Simulation summary

rhombohedral RhCo₃Si₄ (R3) (+2.4% equibiaxial strain in (0001)) was studied in GGA-PBE, where its volume per atom equals 12 Å3/atom. Within GGA-PBEsol, WTaAg2 (Imm2) is found to have an average DOS within approximately ±0.2 eV of the Fermi level of 0.948 states/eV per atom and a mean carrier speed at the Fermi energy of 2.712 10⁵ m/s. Within LDA, trigonal BeCl₂ (beryllium dichloride) (P3̄m1) is found to have a G_H of 17.65 GPa, a Young's modulus (Voigt–Reuss–Hill average) of 45.38 GPa, a total-energy difference E − E_Ibam of 172.8 meV per atom and a Poisson's ratio (Voigt–Reuss–Hill average) of 0.285. Within r²SCAN, thortveitite (scandium pyrosilicate) (C2/m) is found to have a hole conductivity effective mass (directional harmonic mean) of 3.062 mₑ. face-centered cubic elemental rhodium (under an applied pressure of 15 GPa) was studied in MEAM (force field), where its volume per atom equals 13 Å3/atom. As measured, Rh (Fm-3m) at ambient pressure has a volume of 13.75 Å³/atom (diffraction). Within r²SCAN, tetragonal PbTiO₃ (lead(II) titanate) (P4mm) (+3.6% (001) biaxial strain, out-of-plane dimension fixed) is found to have a strain energy of 31.18 meV per atom and an avg. in-plane stress (+ = tension) of 10.16 GPa. Within r²SCAN, trigonal CsSbP₂O₈ (P3̄) (-1.6% axial strain in the [0001] direction) is found to have a CBM effective mass of 1.05 mₑ. Within LDA, orthorhombic AlB₃As₄ (Imm2) (under an applied pressure of 3 GPa) is found to have a volume per atom of 15 Å3/atom. orthorhombic W₆Ir₅Pt (Pmm2) (under an applied pressure of 5 GPa) was studied in GGA-PBEsol, where its volume per atom equals 15 Å3/atom. tetragonal HfSnGe₂O₈ (I4̄) was studied in MACE-MPA-0 (machine-learned potential), where its formation energy equals -2.2 eV/atom. cubic Ni₄MnAl₃ (Im3̄m) was studied in GGA-PBEsol, where its magnetization M equals 0.5 μB per atom. Within r2SCAN+rVV10, GaB3As4 (Imm2) (at 3 GPa) is found to have a unit-cell parameter a of 3.488 Å, a cell parameter along the b axis of 13.68 Å, a c-axis length of 6.160 Å, a crystal density of 4.541 g/cm^3, a mean nearest-neighbour distance of 1.991 Å and an As-site bond distance averaged over the first neighbor shell of 1.991 Å. TiCu (P-6m2) was studied in EAM (force field) (remark: doubtful: it relaxed to a cell whose proportions differ from the given one's by over 8%; without LO-TO splitting), where its highest Γ-point phonon frequency equals 282 1/cm. Within GGA-PBEsol, orthorhombic ordered Si₀.₅Ge₀.₅ (Pmna) (-1% equibiaxial strain in (001)) (remark: doubtful: the gap is so narrow that the bands may be inverted) is found to have a hole conductivity effective mass (directional harmonic mean) of 0.146 mₑ. Within WC, rhombohedral Pd₃Ni₄ (R3̄m) (spin-unpolarized) (remark: doubtful) is found to have an average DOS within approximately ±0.4 eV of the Fermi level of 1.949 states/eV per atom. tetragonal Na₂ScBiSb (P4/nmm) (+0.8% equibiaxial strain in (001)) was studied in GGA-PBE, where its theoretical band gap E_g equals 0.0 eV. Within SevenNet-l3i5 (machine-learned potential), tetragonal Li₂TaNbS₆ (P4/m) is found to have a formation energy of -0.8 eV/atom. Within vdW-DF2, TaRu3 (Pm-3m) is found to have a volume per atom of 16 Å3/atom. Within GGA-PBEsol, KSnF3 (Pm-3m) is found to have a formation energy of -2.4 eV/atom. Within GGA-PBE, delta-molybdenum mononitride (P6₃mc) (+2% equibiaxial strain in (0001)) is found to have a volume per atom of 10 Å3/atom. In experiments on unstrained MoN (P63mc), the volume is 10.01 Å³/atom (diffraction). orthorhombic Ti₂CuAl (Pmmm) was studied in r²SCAN, where its average DOS within approximately ±0.2 eV of the Fermi level equals 0.897 states/eV per atom. Within GGA-PBEsol, monoclinic ordered Hf₀.₈Zr₀.₂O₂ (C2/m) is found to have a unit-cell parameter a of 11.79 Å, a cell parameter along the b axis of 3.557 Å, a c-axis length of 8.711 Å, a crystal density of 10.08 g/cm^3, a mean nearest-neighbour distance of 2.169 Å and an interaxial angle β in the conventional cell of 119.5 °. rhombohedral La₂FeGaO₆ (R3̄) (in the unit cell of La₂FeAlO₆) was studied in GGA-PBE, where its magnetization M equals 0.5 μB per atom. orthorhombic GeTaP₂Cl (Ima2) was studied in PET-OMAD-S (machine-learned potential), where its formation energy equals -0.2 eV/atom.